NaYS2 (R-3m) | DFT (r2SCAN) | crystallographic density Dx 3.239 g/cm^3 | mean nearest-neighbour (NN) spacing 2.788 Å | lattice parameter along the a axis 3.972 Å | c lattice constant 19.81 Å | ⟨dNN⟩ (Y site, 6-fold coordination) 2.748 Å; vs experimental value: a = 3.96 Å (X-ray diffraction)
Zr2PtS3Se3 (P3m1) | r²SCAN+D3(BJ) | mean atomic volume 22.7 Å³/atom
ordered Sr0.5Ca0.5O (I4_1/amd), ε_[110] = +1.5%, uniaxial | TASK | computed minimum direct band gap 5.037 eV
TiV5W2 (I4/mmm) | PET-MAD-S 1.6 (machine-learned potential) | enthalpy of formation -0.05 eV/atom
Ag3TaSe4 (P-43m) | PET-MAD-S 1.6+D3(BJ) (machine-learned potential) | bulk modulus B0 21 GPa
Ba2FeAuN (P4/mmm) | SevenNet-0 (machine-learned potential) | mean atomic volume 25.1 Å³/atom
CaPbTe2 (R-3m) | RPA@r²SCAN | enthalpy of formation -1.14 eV/atom
IrCu2 (C2/m) | r²SCAN+rVV10 | DOS within ~0.2 eV of EF 1.103 states/eV per atom
Sn3S5Se (P31m), +1.5% (0001) biaxial strain | HSE06+D3(BJ) | computed minimum direct band gap 2.224 eV | strain energy per atom 4.941 meV atom⁻¹ | direction-averaged in-plane stress σip (positive for tension) 2.320 GPa
half-Heusler TiPtGe, +3% (110) biaxial strain | PET-MAD-S 1.6 (machine-learned potential) | mean atomic volume 18.1 Å³/atom
NbRu2RhAl2 (P4mm) | PET-OMat-S (machine-learned potential) | enthalpy of formation -0.65 eV/atom
Ge2Si5C (Cmm2) | hybrid DFT (HSE06) | DOS within ~0.2 eV of EF 0.017 states/eV per atom